Simulation summary

As measured, AlAs (F-43m) has a band gap of 2.16 eV (approximate). According to GW (G₀W₀@PBEsol), zinc-blende AlAs (F-43m) has a computed band-gap energy of 1.97 eV.
According to DFT (LDA), Al7Te10 (R32) (-1% biaxial strain in the (10-10) plane) (remark: doubtful: the k-points may have missed a band edge, or a crossing of bands) has a computed band-gap energy of 1.33 eV.
According to DFT-HSE06, Cu2MgHfO4 (P-3m1) (remark: doubtful: the step to a band edge, which was taken from another method's bands, may not hold here) has a computed band-gap energy of 0.46 eV.
At the vdW-DF-cx level, Zr3Si3N8 (P-6) (-1.6% biaxial strain in the (0001) plane) shows a computed band-gap energy of 1.93 eV.
At the DFT-PBEsol level, AgCu2Al3O6 (C2/m) (-0.5% biaxial strain in the (001) plane) shows a computed band-gap energy of 1.73 eV.
At the HSE06@PBE level, Mg2ZnO3 (Immm) shows a computed band-gap energy of 4.50 eV.
According to DFT-PBE, Mg4SSeTe2 (R3m) has a computed band-gap energy of 1.55 eV.
In experiments on GaAlO3 (alloy, R-3c), the band gap is 6.45 eV (film, XPS energy-loss onset). At the HSE06@PBE level, beta-GaAlO3 (C2/m) (+2.4% biaxial strain in the (010) plane) shows a computed band-gap energy of 4.40 eV.
At the PBE+rVV10L level, TaMo3S5Se3 (Pm) (+1.5% uniaxial strain along [001], other dimensions held) shows a computed band-gap energy of 0.00 eV.
At the DFT-PBEsol level, LaYGa2O6 (P4/mmm) (at 4 GPa) shows a computed band-gap energy of 3.03 eV.
According to DFT-PBE, TiMn2 (P6_3/mmc) (+2% biaxial strain in the (0001) plane) has a computed band-gap energy of 0.00 eV.
At the DFT-PBEsol level, In2AuGaP4 (Pmm2) (-2.4% biaxial strain in the (100) plane) shows a computed band-gap energy of 0.00 eV.